r2SCAN+U predicts that MnAl2O4 spinel (Fd-3m) (temperature: 300) has a share of the heat-carrying phonons' scattering that is by four-phonon collisions at 300 K by the Boltzmann equation in r2SCAN+U of 2.8 % and a free path beyond which half of the heat is carried at 300 K by the Boltzmann equation in r2SCAN+U of 57.2 nm.
HSE06+D3 predicts that K2TeSe (P31m) has a net magnetic moment of 0.00 μB per atom.
r2SCAN meta-GGA gives Sc3NbN4 (P63/mmc) a computed band gap of 0.00 eV.
r2SCAN+U gives AcVO4 (P21/c) (temperature: 600) a lattice thermal conductivity along c at 600 K by the Boltzmann equation in r2SCAN+U of 1.66 W/(m K).
r2SCAN meta-GGA gives the (001) surface of ScTaB4 (Immm) a surface energy of 3.83 J/m².
r2SCAN meta-GGA gives TbB3O6 (Pbcn, #60) a formation energy of -2.98 eV per atom.
r2SCAN+rVV10 gives Zr2TiS3Cl3 (Pmmn, #59) a shear modulus of 27 GPa and a Young's modulus of 66 GPa.
r2SCAN+rVV10 gives the (100) surface of Sn(TeO3)2 (P21/c) a surface energy of 1.03 J/m².
r2SCAN+rVV10 gives AgCu2TaSe4 (P-42m, #111) a formation energy of -0.53 eV per atom.
r2SCAN meta-GGA predicts that MgSc5O8 (R-3m) has a bulk modulus of 167 GPa.
TASK predicts that CuHgZnGaSeS3 (P1) has a computed excess of the least direct gap over the band gap in TASK of 0.00 eV.
r2SCAN+rVV10 predicts that the (103) facet of Tl4PdI6 (P4/mnc, #128) has a surface energy of 0.22 J/m².
r2SCAN+rVV10 gives the (120) surface of ZnI2 (Ibam) a surface energy of 0.11 J/m².
r2SCAN+U predicts that AlCrO2(OH)2 (Pm, #6) has a net magnetic moment of 0.00 μB per atom.
r2SCAN meta-GGA gives SiB6 (R-3m, #166) a formation energy of 0.05 eV per atom. In the lab, SiB6 (phase not stated) shows a formation enthalpy of -122 kJ/mol, or -0.181 eV/atom.
r2SCAN meta-GGA gives OsIr (Pmma, #51) a computed band gap of 0.00 eV.
the Bethe-Salpeter equation for an X-ray absorption spectrum (on r2SCAN's bands) predicts that Ga3OCl5 (P-1) (element: O) has a cross-section at the first peak of the O K edge by the Bethe-Salpeter equation of 3.13 Mb.
the study of doping limits (r2SCAN, against HSE06's band edges) gives hexagonal Y2O2S (P-3m1, #164) a p-type doping limit above the valence-band top of 0.28 eV and a n-type doping limit below the conduction-band bottom of -0.64 eV.
r2SCAN+rVV10 predicts that Cu2Be13Te14 (Pm, #6) has a volume of 22.1 Å³ per atom.
HSE06 hybrid DFT gives GaHfNbO6 (P42nm, #102) a computed least direct gap of 3.83 eV, a density of 7.09 g/cm³ and an energy above competing phases of 62 meV/atom.
HSE06 hybrid DFT predicts that Cd3Se2S (Cc, #9) has a computed least direct gap of 1.69 eV.
HSE06+D3 gives Bi2Te3 (Immm) a volume of 33.3 Å³ per atom. When Bi2Te3 (R-3m) is measured, the volume is 33.87 Å³/atom (diffraction).
r2SCAN meta-GGA gives CaP4 (P21/c, #14) a density of 2.35 g/cm³, an energy above competing phases of 12 meV/atom and a cohesive energy of 3.72 eV/atom.
r2SCAN meta-GGA gives La3Co2Ge2H3O (Imm2) a largest atomic moment of 1.12 μB, a magnetisation of 0.00 T and a size of the spin polarisation at Fermi level of 0.00 %.